RhAl5 [Amm2], neutral Rh vacancy, 36-atom cell; DFT (PBEsol); avg. 1NN radial relaxation around the defect (+ outward, − inward): -0.013 angstrom; largest displacement of a host atom: 0.206 angstrom
YSiGeTaO8 [I-4]; DFT (PBEsol); K0: 218 GPa
rhombohedral gold scandium oxide (AuScO2) [R-3m, no. 166], Pb on the Sc site, 1 in 7; DFT (PBEsol); lattice parameter a: 3.281 angstrom; lattice parameter c: 18.25 angstrom; mean distance between the dopant and its 6 nearest neighbours: 2.438 angstrom; relative change in volume per atom: 4.302 %
TiPI [P3m1], sheet, 1 layer; PBE+D3(BJ) (remark: doubtful); ionization energy: 4.62 eV
monoclinic CsRbSe4Te [Cm, no. 8]; HSE06@PBE; calculated largest Eg near the Fermi energy: 1.691 eV; calculated E_LUMO − E_HOMO: 1.691 eV
rutile tin dioxide [P4_2/mnm, no. 136], (001)-oriented surface, 8.0 Å film; PBE0@PBE; electron affinity χ: 5.37 eV [experimental value: SnO2 (P42/mnm): electron affinity 4.8 eV]
orthorhombic strontium nickel oxide (SrNiO2) [Cmcm, no. 63], (001)-oriented surface, 3.7 Å film; DFT-LDA (remark: doubtful: it includes the strain energy of another functional's geometry); surface formation energy: 1.41 J/m2
rhombohedral Tl2O (thallium(I) oxide) [R-3m, no. 166], isolated sheet, 4 layers; DFT (r2SCAN); electron effective mass m*: 0.34 m_e
Cd4Hg2S3Se3 [P3m1]; DFT (PBE); E_form: -0.45 eV per atom
orthorhombic platinum palladium silicide (PtPd5Si3) [Amm2, no. 38], (010)-oriented surface, 16.7 Å film; DFT (r2SCAN); work function Φ: 4.67 eV
tetragonal barium copper ruthenium arsenide (BaCuRuAs2) [I-4m2, no. 119], (100)-oriented surface, 4.1 Å film; DFT (PBE); mean nearest-neighbour distance: 2.519 angstrom; film thickness measured between the outermost atomic centers: 3.968 angstrom; minimum distance between any two atoms: 2.327 angstrom
monoclinic Fe3Ni2 intermetallic [C2/m, no. 12]; MACE-MPA-0 (machine-learned potential); minimum optical phonon frequency ω_min at the Γ point (imaginary modes negative): 115.8 cm^-1
monoclinic Ge3SSe2Sn2Te2 [Cm, no. 8]; revTPSS (remark: doubtful: it includes the strain energy of another functional's geometry); E_form: -0.26 eV per atom
trigonal strontium cadmium arsenide (SrCd2As2) [P-3m1, no. 164], (0001)-oriented surface, 7.3 Å film; PBE+D3 (remark: doubtful: it includes the strain energy of another functional's geometry); surface formation energy: 0.66 J/m2
monoclinic ruthenium nickel germanide (RuNiGe2) [P2_1, no. 4], (001)-oriented surface, 4.7 Å film; DFT (PBE) (remark: doubtful: it includes the strain energy of another functional's geometry); surface formation energy: 1.07 J/m2
TlInP2 [Cm], Cd substituting for In, under -2% of biaxial strain in the (11-20) plane ({110} on the underlying cubic axes), 1 in 9; DFT (PBE); lattice parameter a: 7.245 angstrom; unit cell dimension b: 4.325 angstrom; lattice parameter c: 7.243 angstrom; mean distance between the dopant and its 4 nearest neighbours: 2.564 angstrom; relative change in volume per atom: -0.125 %
monoclinic BiSb3Te6 [Cm, no. 8], isolated sheet, 1 layer; PBE+D3(BJ); mean nearest-neighbour distance: 3.020 angstrom; geometric thickness (center to center of the outermost atoms): 7.476 angstrom; lattice parameter a: 4.263 angstrom; unit cell dimension b: 7.396 angstrom
A15 BiNb3; DFT (PBE); Hill-averaged Poisson ratio: 0.318; longitudinal wave velocity of the polycrystalline aggregate: 4.849 km s⁻¹; transverse sound velocity vt of the polycrystalline aggregate: 2.506 km s⁻¹; ΘD (elastic): 311.0 K
C40 tantalum disilicide [P6_222, no. 180]; DFT (r2SCAN) (remark: doubtful: it includes the strain energy of another functional's geometry); E_form: -0.45 eV per atom [experimental value: formation enthalpy -28.5 kcal/mol (hexagonal, 298 K)]
rhombohedral copper zinc selenide (CuZnSe2) [R3m, no. 160], (11-20)-oriented surface, 5.9 Å film; DFT (PBE); work function Φ: 5.62 eV
Ni8TiGeSi6 [R3]; DFT (r2SCAN); DOS within ~0.4 eV of EF: 0.433 states/eV per atom; Ni4GeSi3–Ni4TiSi3 mixing energy (R3 endmembers as reference): -24.61 meV per atom
trigonal ordered InP0.75Sb0.25 [P3m1, no. 156], neutral missing In atom (site 3 of 4), 32-atom cell, from the pure elements; MACE-MPA-0 (machine-learned potential); E_f: 2.91 eV
orthorhombic Mg2SnO4 (magnesium orthostannate) [Pbam, no. 55]; DFT (r2SCAN); calculated electronic band gap: 3.39 eV
orthorhombic ordered WGe0.5Si1.5 [Amm2, no. 38], (010)-oriented surface, 6.9 Å film; SevenNet-l3i5 (machine-learned potential); surface formation energy: 1.63 J/m2
columbite titanium dioxide; DFT (PBE); V/N: 10.5 Å3/atom [experimental value: TiO2 (P42/mnm): volume 10.40 Å³/atom (diffraction)]
BaBi4Ca3F4S8, isolated sheet; HSE06@PBE (remark: doubtful); electron affinity χ: 4.31 eV
TaNO [C2/m], (110) surface, 7.4 Å film; DFT-LDA; ionization energy: 6.65 eV
trigonal C2NZr3 [P-31m, no. 162], (10-10)-oriented surface, 4.9 Å film; DFT (PBEsol); surface formation energy: 2.95 J/m2
rhombohedral barium lanthanum tantalum oxide (Ba2LaTaO6) [R-3, no. 148], N on the O site, 8.33% N; DFT (PBE); net spin magnetic moment per cell: 1 μ_B; maximum atom-resolved spin moment: 0.592 μ_B
Mg3Zn3Al4N8 [C2]; r2SCAN+D3(BJ) (remark: doubtful: it includes the strain energy of another functional's geometry); Mg3Al2N4–Zn3Al2N4 mixing energy (C2/c endmembers as reference): 18.38 meV per atom
β-gallium(II) sulfide [P6_3/mmc, no. 194], neutral S-on-Ga antisite defect, 32-atom cell, S-rich; PBE+D3 (remark: doubtful: it includes the strain energy of another functional's geometry); E_f: 1.19 eV
B2NP [P3m1], (11-20) surface, 8.6 Å film; DFT-LDA; electron affinity χ: 4.16 eV